DFT results

| Formula | Symmetry | System | Functional | Remark | Result | expt. |
|---|---|---|---|---|---|---|
| monoclinic Ni4IrCu2 | C2/m | - | r2SCAN | - | bulk elastic modulus 225 GPa | - |
| Mn3Cr3Ge2 | R32 | - | LDA | - | density of states within about 0.2 eV of the Fermi energy 1.071 states/eV per atom | - |
| Zn4SSe2Te | Pmm2 | - | r2SCAN | - | computed lowest direct bandgap 1.583 eV | - |
| tetragonal BaZrO3 | I4/mcm | +4.5% shear strain between [100] and [001] | PBEsol | - | computed electronic band gap 3.1 eV | BaZrO3 (Pm-3m): optical gap = 4.76 eV (assuming an indirect gap, at an unstated temperature, from a Tauc plot of transmission, on a single crystal) |
| tetragonal Ti3WAl2 | P4/mmm | - | HSE06 | - | density of states within about 0.2 eV of the Fermi energy 0.323 states/eV per atom | - |
| monoclinic ordered GeSe0.5Te0.5 | Cm | +3% biaxial strain in the (001) plane | SevenNet-0 (machine-learned potential) | - | V/N 27 Å³/atom | - |
| orthorhombic Ni3Sb2 | Ibam | on the lattice of Pd3Sb2 | HSE06 | - | computed electronic band gap 0.0 eV | - |
| La2CrAlO6 | P4/mmm | - | r2SCAN | not the ground state | E_f -3.4 eV/atom | - |
| layered perovskite Sr2MoO4 | - | - | PET-MAD-S 1.6 (machine-learned potential) | - | V/N 14 Å³/atom | - |
| tetragonal CrMnPt6 | P4/mmm | +2% biaxial strain in the (110) plane, other dimensions held | PBEsol+DMFT | - | maximum long-time d-shell magnetic moment in the paramagnetic phase 4.061 μ_B; largest instantaneous d-shell magnetic moment 4.154 μ_B | - |
| rhombohedral In3Ga2P2Bi3 | R3m | - | HSE06 | - | density of states within about 0.2 eV of the Fermi energy 0.099 states/eV per atom | - |
| tetragonal MgZn4STe4 | I-4m2 | +3% uniaxial strain along [110] | LDA | - | hole effective mass (harmonic mean over directions) 0.231 mₑ | - |
| tetragonal Fe2Pt5Zn | I4/mmm | no spin | WC | doubtful: it includes the strain energy of another functional's geometry | ΔE relative to the FM-initialized calculation 546.3 meV per Fe atom | - |
| orthorhombic V3C | Pnma | - | r2SCAN | - | mass density 6.286 g/cm^3; mean NN distance 2.127 Å; unit-cell parameter a 5.468 Å; unit cell dimension b 6.581 Å; lattice constant c 4.840 Å; average distance from the V site to its 2 nearest neighbors 2.143 Å | - |
| hexagonal Y2TiPd6 | P6/mmm | - | r2SCAN | doubtful | net magnetization 0.1 μB per atom | - |
| brownmillerite Ba2In2O5 | - | -2% uniaxial strain along [010] | r2SCAN | - | electron effective mass m* 0.28 mₑ | - |
| trigonal Hf2TaV3C4 | P-3m1 | on the lattice of Ti2TaV3C4 | PBEsol | - | computed electronic band gap 0.0 eV | - |
| InAl4As4Sb | I-4m2 | on the lattice of GaAl4As4Sb | PET-OMat-S (machine-learned potential) | - | modulus of rigidity (Hill average) 32.33 GPa; Young's modulus E in the Hill approximation 84.29 GPa; stiffness matrix element C11 122.4 GPa; stiffness matrix element C12 35.36 GPa; stiffness matrix element C13 57.63 GPa; stiffness matrix element C33 97.63 GPa | - |
| AlBNSb | P3m1 | at 6 GPa | r2SCAN+rVV10 | - | volume change -6.396 % | - |
| tetragonal InAlB2As4 | I-42m | - | r2SCAN | - | bulk elastic modulus 90 GPa | - |
| orthorhombic CoAgInSb | Pmn21 | on the lattice of CoNiInSb | LDA | - | density of states within about 0.2 eV of the Fermi energy 0.456 states/eV per atom | - |
| cubic MgMo5S8 | F-43m | on the lattice of MgMo5Se8 | PBEsol | - | density of states within about 0.4 eV of the Fermi energy 0.596 states/eV per atom; modulus of rigidity (Hill average) 35.61 GPa; Young's modulus E in the Hill approximation 88.95 GPa; stiffness matrix element C11 97.13 GPa; stiffness matrix element C12 40.00 GPa; stiffness matrix element C44 41.26 GPa | - |
| orthorhombic Hf3Bi2Sb | Cmcm | - | PBEsol | - | computed electronic band gap 0.0 eV | - |
| monoclinic In3AlGaP2As3 | Pm | - | PBEsol | doubtful: the gap is so narrow that the bands may be inverted | hole effective mass (harmonic mean over directions) 0.070 mₑ | - |